DFT results

In₂AlN₃ [Cmc2₁] by MACE-MPA-0+D3(BJ) (machine-learned potential) -> highest zone-centre vibration of the computed cell 681.0 cm⁻¹, energy of mixing from AlN and InN in the P63mc structure 8.558 meV/atom
BiSbTe3 [R3m], sheet, 1 layer by HSE06@PBE -> calculated smallest direct gap 1.396 eV
Ti₃HfSi₄ [Pm], As_Si (site 7 of 8), 6.25% As by PBEsol -> density of states within about 0.4 eV of the Fermi level 0.389 states/eV per atom
GaB₂As₃ [Cmc2₁] by GLLB-SC -> calculated smallest direct gap 1.677 eV
MgCd₃S₂Se₂ [Cmm2], neutral Cdᵢ, 32-atom cell, from the pure elements by PBEsol -> defect formation energy 2.5 eV
Sn₂PdAu(11-20) surface [P-3m1], 4.2 Å film by PBE (remark: doubtful) -> density of states within about 0.2 eV of the Fermi level 0.387 states/eV per atom
Heusler Co2MnSi [Fm-3m] by SevenNet-0 (machine-learned potential) -> volume 11 Å³ per atom [experimental value: volume = 11.09 Å³/atom (diffraction)]
ZrHfSe₄(010) surface [P2₁/m], 7.9 Å film by PET-MAD-S 1.6+D3(BJ) (machine-learned potential) -> surface energy 1.0 J/m²
Al₃Cu₂Ni(10-10) surface [P-3m1], 10.7 Å film by PBE -> density of states within about 0.2 eV of the Fermi level 0.295 states/eV per atom
Bi₃SbTe₆ [Pm], atomically thin sheet, 1 layer by PBE+D3(BJ) -> mean distance to the nearest neighbour 3.056 Å, height between the outermost atoms 7.562 Å, lattice constant a 4.317 Å, lattice constant b 7.493 Å
GeSb₂SeTe₃ [R3m] by rev-vdW-DF2 (remark: doubtful: the gap is so narrow that the bands may be inverted) -> mean electron mass 0.14 electron masses
Mo₂SeTe₃ [Pmn2₁], atomically thin sheet, 1 layer by vdW-DF-C09 (remark: doubtful) -> ionization potential 4.9 eV
Si₄CGe₃ [R3m], neutral Vac_Ge (site 2 of 3), 32-atom cell by GFN1-xTB (tight binding) -> density of states within about 0.4 eV of the Fermi level 0.169 states/eV per atom
ZrGeTe4 [Cmc21], (110) surface, 3.8 Å film by LDA (remark: doubtful: it includes the strain energy of another functional's geometry) -> surface energy 0.5 J/m²
Co₄SbAs₃S₄ [R3] by PET-OMat-S+D3(BJ) (machine-learned potential) -> transverse speed of sound in a polycrystal 3.827 km/s, elastic Debye temperature 516.8 K
SnHfO₄(100) surface [Cmmm], 13.5 Å film by PBEsol -> calculated smallest direct gap 1.574 eV
In2Ga2P3As [Pmm2], neutral As vacancy, 32-atom cell by PBEsol (remark: doubtful: the moment doesn't fit the electron count, so bands are partly filled on this k-mesh) -> net spin moment of the cell 0.720 μB, largest spin moment on one atom 0.072 μB
CuAl3 [Pm-3m], (111) surface, 4.5 Å film by LDA (remark: doubtful: it includes the strain energy of another functional's geometry) -> surface energy 1.0 J/m²
AlGa₄As₅ [R3m], Si_Ga (site 4 of 4), 1 in 16 by LDA (remark: doubtful: it includes the strain energy of another functional's geometry) -> substitution energy 1.3 eV
tetragonal gamma-lithium aluminum oxide(001) surface, 6.3 Å film by MACE-MPA-0 (machine-learned potential) -> surface energy 1.5 J/m²
Al₃Ga₂InP₆ [Cm] by GFN1-xTB (tight binding) -> shear modulus (Hill average) 35.70 GPa, Young's modulus (Hill average) 91.62 GPa, highest zone-centre vibration of the computed cell 383.9 cm⁻¹, energy of mixing from GaAlP2 and InAlP2 in the R3m structure -38.84 meV/atom, Poisson's ratio (Hill average) 0.283, Vickers hardness (empirical estimate) 5.390 GPa
Ga₂CdPdSr [P4/nmm] by PBE (remark: doubtful) -> density of states within about 0.2 eV of the Fermi level 0.494 states/eV per atom
CrB-type yttrium monosilicide(100) surface, 4.3 Å film by PET-OMAD-S (machine-learned potential) -> surface energy 1.5 J/m²
ilmenite-type potassium metaantimonate(11-20) surface, 11.0 Å film by PBE -> surface energy 0.6 J/m²
KNa3Au8 [P3m1] by PBE -> density 10.76 g/cm³, mean distance to the nearest neighbour 2.967 Å, lattice constant a 5.638 Å, lattice constant c 9.439 Å, mean distance from K to its 16 nearest neighbours 3.398 Å, mean distance from Na to its 16 nearest neighbours 3.359 Å
MnSbS₂Br(010) surface [C2/m], 7.6 Å film by PBEsol -> mean distance to the nearest neighbour 2.465 Å, distance between the film's outermost nuclei 6.163 Å, shortest distance between two atoms 2.382 Å
LiI, (110) film, about 10 Å thick, with Cu for the outermost Li by PBEsol -> ionization potential 5.7 eV
Al3GaO6 [Cm], N substituting for O (site 3 of 6), 1 in 24 by LAK (remark: doubtful: it includes the strain energy of another functional's geometry) -> substitution energy 5.7 eV
V₃NbO₈ [Cmmm] by PBEsol -> density of states within about 0.4 eV of the Fermi level 0.443 states/eV per atom, spin polarisation near the Fermi level 81.22 %, largest spin moment on one atom 1.318 μB
zinc dichloride(110) surface [I-42d], 7.8 Å film by PBEsol -> surface energy 0.3 J/m²
WTa [P2/m] by PBE -> shortest distance between two atoms 2.713 Å
Al₃CuGd(100) surface [I4mm], 4.1 Å film by PBEsol -> mean distance to the nearest neighbour 2.556 Å, distance between the film's outermost nuclei 2.567 Å, shortest distance between two atoms 2.409 Å